Calculated properties

La$_{\mathrm{Zr}}$ (site 2 of 2) in ordered Hf$_{0.25}$Zr$_{0.75}$O$_{2}$ (Amm2, #38) (1 out of 6) was studied in GGA-PBEsol, where its lattice parameter along the a axis equals 3.656 angstrom, its length of lattice vector b equals 7.263 angstrom, its unit-cell edge length c equals 10.46 angstrom, its ⟨d$_{NN}$⟩ (dopant site, 4-fold coordination) equals 2.392 angstrom and its relative change in volume per atom equals 4.995 %. Li$_{4}$CuFeCl$_{8}$ (lithium copper iron chloride) (C2/m, #12) was studied in GGA-PBEsol, where its lattice parameter along the a axis equals 11.30 angstrom, its length of lattice vector b equals 4.944 angstrom, its unit-cell edge length c equals 10.35 angstrom and its angle between the a and c axes of the conventional cell equals 117.6 deg. N$_{\mathrm{O}}$ (site 3 of 3) in ordered Mg$_{0.4}$Zn$_{0.6}$O (Imm2, #44) (N doping level: 10%) was studied in r²SCAN, where its lattice parameter along the a axis equals 3.257 angstrom, its length of lattice vector b equals 15.98 angstrom, its unit-cell edge length c equals 4.591 angstrom, its ⟨d$_{NN}$⟩ (dopant site, 4-fold coordination) equals 2.008 angstrom and its relative change in volume per atom equals 0.978 %. Gd$_{4}$TiO$_{4}$Se$_{4}$ (C2/m, #12) was studied in GGA-PBEsol (remark: doubtful), where its lattice parameter along the a axis equals 15.72 angstrom, its length of lattice vector b equals 3.725 angstrom, its unit-cell edge length c equals 9.595 angstrom and its angle between the a and c axes of the conventional cell equals 117.9 deg. As measured, it has a = 15.79, c = 9.664 Å (295 K, powder XRD, on the paper's own axes). Within rev-vdW-DF2, PbSb2Te4 (R-3m) is found to have a lattice parameter along the a axis of 4.394 angstrom, a unit-cell edge length c of 41.71 angstrom, a ρ of 6.864 g/cm3, an average nearest-neighbor distance of 3.109 angstrom and an average interlayer spacing of 13.90 angstrom. In experiments on PbSb2Te4 (R-3m), a = 4.351, c = 41.712 Å (trigonal). Ti substituting for Cr (7-fold site) in Cr5Te8 (C2/m) (1 in 10) was studied in LDA, where its lattice parameter along the a axis equals 11.41 angstrom, its length of lattice vector b equals 7.682 angstrom, its unit-cell edge length c equals 8.728 angstrom, its ⟨d$_{NN}$⟩ (dopant site, 7-fold coordination) equals 2.749 angstrom and its relative change in volume per atom equals 0.593 %. Within GGA-PBEsol, Si substituting for Ga (site 1 of 3) in Ga3AlN4 (Pm) (1 in 12) is found to have a lattice parameter along the a axis of 5.155 angstrom, a length of lattice vector b of 3.161 angstrom, a unit-cell edge length c of 5.469 angstrom, a ⟨d$_{NN}$⟩ (dopant site, 4-fold coordination) of 1.781 angstrom and a relative change in volume per atom of 0.040 %. Cu$_{3}$In$_{2}$AlO$_{6}$ (copper indium aluminum oxide) (C2/m, #12) was studied in GGA-PBEsol, where its lattice parameter along the a axis equals 11.55 angstrom, its length of lattice vector b equals 3.137 angstrom, its unit-cell edge length c equals 9.386 angstrom, its ρ equals 6.066 g/cm3, its average nearest-neighbor distance equals 1.890 angstrom and its angle between the a and c axes of the conventional cell equals 119.0 deg. ordered Si$_{0.5}$Ge$_{0.5}$ (P3m1, #156) was studied in LDA, where its lattice parameter along the a axis equals 3.880 angstrom and its unit-cell edge length c equals 19.24 angstrom. tetrapalladium sulfide (Pd$_{4}$S) (P-42$_{1}$c, #114) was studied in r²SCAN, where its lattice parameter along the a axis equals 5.154 angstrom, its unit-cell edge length c equals 5.626 angstrom, its ρ equals 10.17 g/cm3, its average nearest-neighbor distance equals 2.343 angstrom and its smallest interatomic separation equals 2.343 angstrom. When it is measured, a = 5.115, c = 5.59 Å (tetragonal, Pd4Se type) and the density is 10.27 g/cm³ (single crystal, 298 K). Within rVV10, AlBP$_{2}$ (P-6m2, #187) is found to have a lattice parameter along the a axis of 3.653 angstrom, a unit-cell edge length c of 7.535 angstrom, a ρ of 1.902 g/cm3, an average nearest-neighbor distance of 2.109 angstrom and an average distance d$_{avg}$ from P to the 3 nearest atoms of 2.109 angstrom. Within GGA-PBE, Ca$_{3}$Cu$_{2}$O$_{4}$Cl$_{2}$ (I4/mmm, #139) is found to have a lattice parameter along the a axis of 3.869 angstrom, a unit-cell edge length c of 22.15 angstrom, a ρ of 3.829 g/cm3, an average nearest-neighbor distance of 2.256 angstrom and a smallest interatomic separation of 1.936 angstrom. Measurements on it find a = 3.861, c = 21.349 Å (powder X-ray diffraction). cubic perovskite strontium stannate was studied in GGA-PBE, where its lattice parameter along the a axis equals 4.101 angstrom, its ρ equals 6.123 g/cm3, its average nearest-neighbor distance equals 2.220 angstrom and its average distance d$_{avg}$ from Sr to the 12 nearest atoms equals 2.900 angstrom. In the lab, SrSnO3 (perovskite, Pnma) shows a density of 6.434 g/cm³ (from unit-cell volume). A 2D slab of Hf$_{3}$S$_{5}$Te was studied in GGA-PBE, where its lattice parameter along the a axis equals 3.702 angstrom, its length of lattice vector b equals 19.21 angstrom and its thickness d from the bottommost to the topmost atom equals 3.406 angstrom. Fe2SbAsS2 (Pc) was studied in GGA-PBE, where its lattice parameter along the a axis equals 5.913 angstrom, its length of lattice vector b equals 5.816 angstrom, its unit-cell edge length c equals 5.916 angstrom, its ρ equals 6.568 g/cm3, its average nearest-neighbor distance equals 2.288 angstrom and its angle between the a and c axes of the conventional cell equals 112.2 deg. Within GGA-PBEsol, In$_{\mathrm{Cd}}$ in cubic perovskite cesium cadmium fluoride (Pm-3m, #221) (1 out of 8) is found to have a lattice parameter along the a axis of 4.476 angstrom and a relative change in volume per atom of 0.877 %.